Ca3Cu2Hg2P4 (P-3m1) was studied in BEEF-vdW, where its formation enthalpy equals -0.55 eV/atom. Ga2Al2BAs5 (R3m) (ε_[0001] = -2.4%, uniaxial) was studied in HSE, where its theoretical Eg (direct) equals 0.900 eV, its strain energy equals 6.319 meV per atom and its uniaxial tensile stress (negative in compression) equals -4.080 GPa. TaVAl6 (Cmmm) ((010) in-plane biaxial strain of +2%) was studied in r²SCAN, where its density of states within about 0.4 eV of the Fermi energy equals 0.207 states/eV per atom and its mean in-plane stress σ∥ (positive = tensile) equals 6.435 GPa. Ru6CoAl (Pm-3) was studied in MACE-MPA-0 (machine-learned potential) (remark: without LO-TO splitting), where its highest phonon wavenumber at q = 0 (without LO–TO splitting) equals 312 cm-1. Within r²SCAN+rVV10, HfMnIr2 (Fm-3m) is found to have a net spin moment of 1.25 μB per atom. Within WC, alpha-elemental iron (parallel magnetic moments) is found to have a net spin moment of 2.10 μB per atom. When Fe (bcc, Im-3m) is measured, the saturation moment per atom is 2.219 μB. Within rev-vdW-DF2, HfMo2Se4Te2 (P3m1) is found to have a formation enthalpy of -0.65 eV/atom. Ti3Pt3GeSi2 (Imm2) was studied in WC (remark: doubtful: it includes the strain energy of another functional's geometry), where its formation enthalpy equals -0.94 eV/atom. Within HSE, manganese thiophosphate (C2/m) is found to have a theoretical E_gap of 2.98 eV. Measurements on it find a band gap of 2.94 eV (layered MPS3 structure, 5 K, optical). Within TASK, B5PAs3Sb (R3m) (biaxially strained by +1% in the (0001) plane, cell otherwise fixed) is found to have a reciprocal of the direction-averaged inverse hole effective mass of 0.237 m₀. Within vdW-DF-C09, LaZrAgN (Cmcm) ((100) in-plane biaxial strain of +2%) is found to have a theoretical E_gap of 0.00 eV. Within LDA, C2H6Zn (P2_1/c) (P = 2 GPa) is found to have a reciprocal of the direction-averaged inverse hole effective mass of 1.482 m₀. U2Mo (I4/mmm) was studied in r²SCAN, where its density of states within about 0.2 eV of the Fermi energy equals 2.136 states/eV per atom and its average Fermi velocity equals 2.313 10⁵ m/s. Within r²SCAN, C14 Laves phase TaCo2 ((0001) in-plane biaxial strain of -1%) is found to have a unit-cell parameter a of 4.664 Å, a lattice constant c of 7.764 Å, a ρ_calc of 13.57 g/cc, a mean nearest-neighbour distance of 2.465 Å, a minimum first-shell distance around Co of 2.323 Å and a longest center-to-vertex distance in the Co coordination polyhedron of 2.365 Å. Experimentally, unstrained TaCo2 (α, MgZn2 type, P63/mmc) has a = 4.797, c = 7.827 Å (X-ray diffraction) and a density of 12.73 g/cm³ (X-ray density, X-ray diffraction). V2MoO6 (P-31m) (+1.2% biaxial strain in the (0001) plane) was studied in PBEsol+DMFT, where its largest paramagnetic-state d-shell local moment at long times equals 1.599 Bohr magnetons, its max. d-shell μ_inst equals 2.048 Bohr magnetons and its quasiparticle mass renormalization equals 4.567. Within MACE-MPA-0 (machine-learned potential), Rb2SrSn2Se4 (C2/m) is found to have an atomic volume of 34.3 Å³/atom. Within PET-OMat-S (machine-learned potential), BeAl2SiN4 (I-42m) is found to have a C44 of 191.2 GPa, a Hill-averaged Poisson ratio of 0.218, an aggregate compressional wave velocity VP of 11.10 km s⁻¹, a transverse elastic wave velocity in the polycrystal of 6.663 km s⁻¹ and a θD from elastic constants of 1033 K. Within GGA-PBEsol, LaAuPb (P6_3mc) ([1-100], [0001] shear strain component = +0.75%) is found to have a strain energy of 0.201 meV per atom and a shearing stress of 0.326 GPa. CaLaAl4 (F-43m) was studied in mBEEF, where its density of states within about 0.2 eV of the Fermi energy equals 0.658 states/eV per atom. α-AgGaO2 (R-3m) (+2.25% biaxial strain in the (0001) plane) was studied in HSE06+BSE, where its refractive index at λ = 589 nm from the Bethe–Salpeter equation equals 2.503. Within HSE, MnGe3Te4 (R-3m) is found to have a theoretical E_gap of 0.38 eV. UPd2Si2 (I4/mmm) (biaxially strained by +3.6% in the (001) plane, cell otherwise fixed) was studied in LDA (remark: doubtful: the result may have an error that comes from the set-up or the analysis), where its largest single-site spin moment (m_max) equals 1.933 Bohr magnetons. As measured, unstrained UPd2Si2 (ThCr2Si2 type, I4/mmm) has an ordered moment of 2 μB (for U). AlGa3Sb2As2 (R3m) was studied in GGA-PBEsol, where its formation enthalpy equals -0.20 eV/atom. Within rev-vdW-DF2, TaWS2Te2 (P3m1) ((0001) in-plane biaxial strain of -3.6%) is found to have a strain energy of 26.57 meV per atom and a mean in-plane stress σ∥ (positive = tensile) of -5.512 GPa. Within SevenNet-l3i5 (machine-learned potential), Hf3PAs (Cmcm) (remark: doubtful: it relaxed to a cell whose proportions differ from the given one's by over 8%) is found to have a wavenumber of the lowest-lying optical phonon at the Brillouin zone centre (negative if imaginary) of 17.81 cm-1. Ag2B2SSe3 (P1) (P1 site ordering, fraction of unlike pairs = 50%) was studied in GGA-PBEsol, where its reciprocal of the direction-averaged inverse hole effective mass equals 0.361 m₀ and its relative energy vs. the C2 ordering with 50% heteroatomic pairs equals 1.907 meV per atom. Within r²SCAN+rVV10, Ti2ZrMoSe8 (C2/m) (+1.5% biaxial strain in the (100) plane) is found to have a density of states within about 0.4 eV of the Fermi energy of 0.311 states/eV per atom, a spin polarization near EF of 58.57 %, a largest single-site spin moment (m_max) of 1.657 Bohr magnetons, a strain energy of 4.020 meV per atom and a mean in-plane stress σ∥ (positive = tensile) of 1.759 GPa. Within r²SCAN+SOC, HfMn2Zn3 (P4/mmm) (remark: not the ground state) is found to have a density of states within about 0.2 eV of the Fermi energy of 0.531 states/eV per atom, a largest single-site spin moment (m_max) of 3.824 Bohr magnetons and a magnitude of the largest atomic orbital magnetic moment of 0.007 Bohr magnetons. Ag3Ga2FeSeS5 (P1) was studied in r²SCAN, where its ρ_calc equals 4.794 g/cc, its mean nearest-neighbour distance equals 2.355 Å, its unit-cell parameter a equals 5.754 Å, its lattice parameter b equals 5.757 Å, its lattice constant c equals 16.36 Å and its average Fe-site bond length (4 nearest neighbors) equals 2.308 Å. VNiBi (P6_3/mmc) was studied in SevenNet-0 (machine-learned potential) (remark: not the ground state), where its θD from elastic constants equals 156.4 K. Within HSE, Na2HgSnSSe3 (Cm) is found to have a CBM effective mass of 0.17 m₀. K2SI3Br3 (Fmm2) ((001) in-plane biaxial strain of +1.6%) was studied in rMS-RPBEl, where its theoretical Eg (direct) equals 1.406 eV.